DFT results

We ran PBEsol on α-lithium metagallate in R-3m and found that its bulk modulus B_0 is 133 GPa.
We ran PET-OMat-S (machine-learned potential) on HfZr2CN2 in P-3m1 and found that its formation enthalpy is -1.57 eV per atom.
We ran LDA on CdAlInSe4 in I-4 and found that its polycrystalline shear wave velocity is 1.958 km/s and its elastic Debye temperature θ_D is 221.0 K.
Experimentally, NiAl (B2, Pm-3m) at ambient pressure has a = 2.882 Å and a density of 5.9 g/cm³ (approximate). When CsCl-type nickel monoaluminide (at 2.5 GPa) is calculated with PBEsol, the lattice constant a is 2.849 Å, the theoretical density is 6.153 g/cm^3, the ⟨d_NN⟩ is 2.467 Å, the shortest Al nearest-neighbour distance is 2.467 Å, the largest Al–ligand distance in the first coordination shell is 2.467 Å and the volume strain ε_V is -1.434 %.
In the lab, NaInO2 (R-3m) shows a band gap of 3.9 eV (powder). When NaInO2 in R-3m is calculated with PBE0@PBE, the calculated energy gap is 4.23 eV.
When CuPt-ordered InGaP2 in R3m is calculated with PET-OMAD-S (machine-learned potential), the C44 is 29.93 GPa, the Poisson's ratio (Voigt–Reuss–Hill average) is 0.291, the Vickers hardness H_V from an empirical formula is 5.125 GPa, the aggregate compressional wave velocity V_P is 5.064 km/s, the polycrystalline shear wave velocity is 2.747 km/s and the elastic Debye temperature θ_D is 322.0 K.
When half-Heusler LiMgAs is calculated with PBEsol, the softest optical mode frequency at q = 0 (negative if unstable) is 247.9 cm^-1, the lattice thermal conductivity (κ_xx + κ_yy + κ_zz)/3 at 300 K is 10.02 W m-1 K-1 and the isotopically pure lattice thermal conductivity κ_pure at 300 K, averaged over x, y and z is 10.19 W m-1 K-1.
When YTiSn in P4/nmm is calculated with r2SCAN, the softest optical mode frequency at q = 0 (negative if unstable) is 85.57 cm^-1.
We ran r2SCAN on B2 CaCd in Pm-3m and found that its elastic Debye temperature θ_D is 235.0 K.
In the lab, unstrained ZnGeN2 (Pna21) shows a band gap of 3.2 eV (powder, diffuse reflectance at room temperature). When ZnGeN2 (zinc germanium dinitride) in R-3m (+2.4% biaxial strain in the (0001) plane, other dimensions held) is calculated with RPBE, the calculated energy gap is 0.45 eV.
We ran PET-OMAD-S (machine-learned potential) on Al in Fm-3m (+1% uniaxial strain along [001]) and found that its E_strained − E_unstrained is 0.398 meV/atom and its uniaxial stress (tension positive) is 0.808 GPa.
We ran PBEsol on HfNbSi in P3m1 (remark: without LO-TO splitting) and found that its top zone-centre optical mode is 408 cm^-1.
When BAl2P2As in I-4m2 is calculated with PET-OMAD-S (machine-learned potential), the G_VRH is 48.38 GPa, the VRH-averaged elastic modulus E is 124.2 GPa, the C11 is 156.8 GPa, the C12 is 48.42 GPa, the C13 is 70.73 GPa and the C33 is 173.0 GPa.
When W2CoNi in Pmmm is calculated with PBEsol, the calculated energy gap is 0.00 eV.
When NaNGeO in R3m is calculated with HSE06@PBE, the calculated energy gap is 1.50 eV.
We ran PBEsol+SOC on fluorite-type platinum dialuminide (at 4.5 GPa) and found that its near-Fermi-level density of states (DOS, window half-width ≈ 0.2 eV) is 0.382 states/eV per atom and its ⟨v_F⟩ is 9.619 10⁵ m/s.